First-principles data

band alignment in G0W0 (on r²SCAN's bands) gives the (1 1 0) tetragonal Al1 Ca1 La1 O4 surface (I4mm, No. 107) (remark: about 1.4 eV less on a face of like energy) a G₀W₀ ionisation potential (IP) of 7.40 eV, an EA (G0W0) of 1.96 eV and an OER overpotential χ(O₂) supplied by the G₀W₀ valence band edge at pH 7 of 2.15 eV.

r2SCAN predicts that AgC3ON3 (Pbca) has an average volume per atom of 14.7 A^3/atom. Experimentally, AgC3ON3 (Pbca) has a volume of 14.85 Å³/atom (296 K, diffraction).

r²SCAN+rVV10 gives Ti5RhSb2 (I4/mcm) (remark: the magnetic order is undecided) a total magnetic moment per atom of 0.00 Bohr magnetons per atom.

r²SCAN+rVV10 predicts that dolomite-type CaSn(BO$_{3}$)$_{2}$ has a heat of formation of -2.68 eV atom⁻¹.

HSE06 predicts that TaNbO4 (P21) has a computed minimum direct band gap of 1.57 eV, a computed SOC-corrected band gap of 1.15 eV, a mass per unit volume of 8.03 g/cc and an energy above the convex hull of competing phases of 60 meV per atom.

r2SCAN predicts that hexagonal Ge1 O8 Pb6 (P6$_{3}$mc, No. 186) has a STH level depth of 0.98 eV and a self-trapped hole (STH) binding energy of 0.373 eV.

r2SCAN gives orthorhombic Ba1 Ge1 N2 (Cmce, No. 64) a B$_{0}$ of 96 GPa.

HSE06 predicts that rhombohedral F6 Pb1 Zn1 (R$\bar{3}$, No. 148) has a computed minimum direct band gap of 4.13 eV and a computed SOC-corrected band gap of 4.14 eV.

r2SCAN predicts that BiCu3S4 (I-42m) has a B$_{0}$ of 75 GPa.

r2SCAN predicts that orthorhombic Ni1 Si2 Tb3 (Pnma, No. 62) has a heat of formation of -0.81 eV atom⁻¹.

r2SCAN predicts that Nb4CuSi (P4/mcc) has an average volume per atom of 16.2 A^3/atom.

r2SCAN gives Cu5Ag3 (P4/mmm) a mass per unit volume of 9.75 g/cc, an energy above the convex hull of competing phases of 54 meV per atom, a cohesive energy of 3.46 eV atom⁻¹ and an electronic density of states at the Fermi level N(E$_{F}$) of 0.29 per eV per atom.